Benchmark for C4H8F4O2Te (C2/c)

Volume
- calculated, r²SCAN+rVV10: 9.36 Å³/atom
- experiment: 9.97 Å³/atom (100 K, diffraction)